First-principles data

compound	symmetry	case	theory	remark	result	measured
(0 0 1) orthorhombic EuH$_2$ surface	Pnma, #62	6.9 Å slab	hybrid DFT (HSE06)	doubtful: it includes the strain energy of another functional's geometry	γ$_{surf}$ 0.70 J/m²	-
delta-UO$_3$	-	-	PBEsol+U	-	calculated band gap 2.24 eV	band gap 2.17 eV (experimental value quoted from Idriss)
tetragonal Zr$_4$CN$_3$	P4/mmm, #123	S$_{C}$ center, 1/4 substitution	SevenNet-0 (machine-learned potential)	-	substitution energy 0.01 eV	-
rhombohedral MoBi$_6$O$_{12}$	R$\bar{3}$, #148	P$_{O}$ center (next to 2 Bi), 1/24 substitution	DFT-PBEsol	-	substitution energy 5.15 eV	-
orthorhombic Ga$_4$CoCa	Cmcm, #63	Ge$_{Ga}$ center (4-fold site), 12.5% Ge substitution	DFT-PBEsol	-	density of states within about 0.4 eV of the Fermi energy 0.440 states/eV per atom	-
cubic AgLaMg$_2$	F$\bar{4}$3m, #216	K$_{La}$ center, 1/8 substitution	DFT (r2SCAN)	-	density of states within about 0.4 eV of the Fermi energy 0.615 states/eV per atom	-
orthorhombic AuAg$_2$Pd$_5$	Cmmm, #65	-	hybrid DFT (HSE06)	-	transverse sound velocity v$_t$ of the polycrystalline aggregate 1.714 km/s; Θ$_D$ (elastic) 229.4 K	-
chalcopyrite InAgS$_2$	-	Al$_{In}$ center, 1/8 substitution	TM	-	substitution energy -1.28 eV	-
tetragonal NiCo$_2$Fe$_2$	I4mm, #107	-	DFT-PBEsol	-	C13 170.4 GPa; C33 295.3 GPa; C44 127.6 GPa; largest local spin magnetic moment μ$_{spin}$ 2.477 Bohr magnetons; Poisson's ratio ν$_H$ in the Hill approximation 0.318; longitudinal wave speed c$_L$ in a polycrystal 6.016 km/s	-
rhombohedral Fe$_8$Sc$_3$Mg	R3m, #160	V$_{Sc}^{×}$ center (next to 12 Fe and 4 Sc), periodic cell with 36 atoms	r2SCAN+rVV10	-	density of states within about 0.4 eV of the Fermi energy 0.832 states/eV per atom; electron spin polarization in an energy window around E$_F$ -58.01 %; net magnetic moment of the simulation cell (spin only) 50.7 Bohr magnetons; largest local spin magnetic moment μ$_{spin}$ 2.700 Bohr magnetons	-
hexagonal MoWTa$_2$P$_4$	P$\bar{6}$m2, #187	-	hybrid DFT (HSE06)	-	density of states within about 0.4 eV of the Fermi energy 0.359 states/eV per atom	-
(11$\bar{2}$0) hexagonal GaNb$_4$C$_2$P surface	P$\bar{6}$m2, #187	8.0 Å slab	rev-vdW-DF2	doubtful: it includes the strain energy of another functional's geometry	γ$_{surf}$ 2.76 J/m²	-
Ag4Cu	C2/m	(100) surface, 9.4 Å film	DFT (LDA)	doubtful: the k-mesh, or the interpolation on it, may be too coarse	work function Φ 4.57 eV	-
stannite-type SnHgCu$_2$Se$_4$	-	Ru$_{Cu}$ center, 1/8 substitution	hybrid DFT (HSE06)	doubtful: it includes the strain energy of another functional's geometry	substitution energy 2.75 eV	-
Y2Ni2Se	R-3m	-	DFT-PBEsol	-	net spin moment 0.06 μB per atom	-
cubic Fe$_3$Ge	Pm$\bar{3}$m, #221	Be$_{Fe}$ center, 1/24 substitution	SOGGA	doubtful	net magnetic moment of the simulation cell (spin only) 49.47 Bohr magnetons	-
monoclinic ordered ZrSe$_{1.5}$Te$_{0.5}$	C2/m, #12	2D sheet, number of layers: 2	vdW-DF-C09	-	density of states within about 0.2 eV of the Fermi energy 0.099 states/eV per atom	-
ordered Al₀.₅In₀.₂₅Ga₀.₂₅P₀.₇₅Sb₀.₂₅	Amm2	-	GFN1-xTB (tight binding)	-	VRH shear modulus G 26.73 GPa; E$_{VRH}$ 71.37 GPa; highest Γ-point phonon frequency of the simulation cell 402.3 cm^-1; Poisson's ratio ν$_H$ in the Hill approximation 0.335; Vickers hardness (empirical model) 4.036 GPa; longitudinal wave speed c$_L$ in a polycrystal 5.183 km/s	-
Y4N3	R-3m	-	DFT (r2SCAN)	-	volume per atom 17.4 Å³ per atom	-
Mg3ZrIr4	P4/mmm	neutral Mg vacancy (site 3 of 3), 32-atom cell, from the pure elements	MACE-MPA-0 (machine-learned potential)	-	formation energy 3.02 eV	-
YRu2GeC	Cmcm	La substituting for Y, 16.7% La	SOGGA	-	density of states within about 0.4 eV of the Fermi energy 0.609 states/eV per atom	-
BaSrMg12Zn8	P-6m2	-	DFT-PBEsol	-	volume per atom 21.1 Å³ per atom	-
hexagonal PbAt$_2$	P6$_3$mc, #186	-	r2SCAN+rVV10	-	cell length a 4.608 Å; unit cell dimension c 14.54 Å; crystal density 7.791 g/cm^3; mean nearest-neighbour distance 3.313 Å; mean interlayer distance 7.269 Å	-
monoclinic GaInSSe	C2/m, #12	P$_{S}$ center, 1/6 substitution	r2SCAN+D3(BJ)	doubtful	net magnetic moment of the simulation cell (spin only) 0.355 Bohr magnetons; largest local spin magnetic moment μ$_{spin}$ 0.141 Bohr magnetons	-
monoclinic W$_2$InCuO$_8$	P2, #3	V$_{O}^{×}$ center (site 2 of 4), 24-atom cell, μ$_i$ = μ$_i$(pure element)	WC	doubtful: it includes the strain energy of another functional's geometry	formation energy 5.14 eV	-
tetragonal Mn$_2$WSi	P4/mmm, #123	-	PBEsol+DMFT	-	largest paramagnetic-state d-shell local moment at long times 0.097 Bohr magnetons; max. d-shell μ$_{inst}$ 1.806 Bohr magnetons	-
tetragonal LiNaSeO$_4$	I$\bar{4}$, #82	N$_{O}$ center, 25% N substitution	hybrid DFT (HSE06)	-	calculated largest energy gap near the Fermi level 2.803 eV; calculated electronic gap between occupied and empty levels 2.803 eV; net magnetic moment of the simulation cell (spin only) 1 Bohr magnetons; largest local spin magnetic moment μ$_{spin}$ 0.585 Bohr magnetons	-
Y2TiPd9	P4/mmm	neutral Pd-on-Y antisite, 24-atom cell, from the pure elements	DFT (r2SCAN)	-	formation energy 3.54 eV	-
monoclinic InSc$_2$Y$_3$N$_6$	C2, #5	-	DFT-PBEsol	-	calculated largest energy gap near the Fermi level 0.659 eV; calculated electronic gap between occupied and empty levels 0.659 eV	-
C11b PdTi$_2$	-	Be$_{Pd}$ center, 1/9 substitution	DFT (r2SCAN)	-	density of states within about 0.4 eV of the Fermi energy 0.716 states/eV per atom	-
(1 0 0) tetragonal RhRuCaC$_2$ surface	I$\bar{4}$m2, #119	11.1 Å slab	SOGGA	-	work function Φ 4.67 eV	-
Ni2Ga2Al	P-3m1	(11-20) surface, 6.0 Å film	DFT (r2SCAN)	-	γ$_{surf}$ 1.59 J/m²	-